Calculations on 2H-stannic sulfide (P-3m1) with HSE06@PBE yield a calculated widest gap near the Fermi level of 2.154 eV and a calculated gap between filled and empty levels of 2.154 eV. As measured, SnS2 (P-3m1) has a band gap of 2.21 eV (single crystal, grown by chemical vapor transport).

Calculations on SeTe (C2) with r²SCAN yield a calculated widest gap near the Fermi level of 0.671 eV and a calculated gap between filled and empty levels of 0.671 eV. Measurements on Se0.5Te0.5 (alloy, P3121) find an optical gap of 0.75 eV (approximate, nominal composition, optical absorption).

With r2SCANh, we obtain for WMoS4 (P-6m2) a calculated widest gap near the Fermi level of 1.485 eV and a calculated gap between filled and empty levels of 1.485 eV. In the lab, WMoS4 (alloy, P63/mmc) shows a band gap of 1.4 eV (photoluminescence at ambient conditions).

With HSE06@PBE, we obtain for the neutral tellurium vacancy (V<sub>Te</sub>) (site 1 of 4) in BiSb<sub>3</sub>Se<sub>2</sub>Te<sub>4</sub> (P1) (30 atoms/cell) (remark: doubtful: the step to a band edge, which was taken from another method's bands, may not hold here) a calculated widest gap near the Fermi level of 0.308 eV and a calculated gap between filled and empty levels of 0.308 eV.

With LAK, we obtain for a neutral tin-on-silicon antisite defect (Sn<sub>Si</sub>) (site 2 of 2) in GeN<sub>8</sub>Si<sub>2</sub>Sn<sub>3</sub> (Pm) (28 atoms/cell) a calculated widest gap near the Fermi level of 1.872 eV and a calculated gap between filled and empty levels of 1.872 eV.

With PBEsol, we obtain for a neutral Ge-on-Si antisite (site 7 of 13) in GeSi13 (R3m) (42-atom cell) (remark: doubtful: the k-points may have missed a band edge, or a crossing of bands) a calculated widest gap near the Fermi level of 0.553 eV and a calculated gap between filled and empty levels of 0.553 eV.

Calculations on SSe<sub>7</sub>W<sub>4</sub> (P3m1) with HSE06@PBE yield a calculated widest gap near the Fermi level of 1.181 eV and a calculated gap between filled and empty levels of 1.181 eV.

Calculations on MgZnO2 (P3m1) with HSE06 yield a calculated widest gap near the Fermi level of 3.352 eV and a calculated gap between filled and empty levels of 3.352 eV. Experiment gives Mg0.5Zn0.5O (alloy) a band gap of 4.5 eV (film).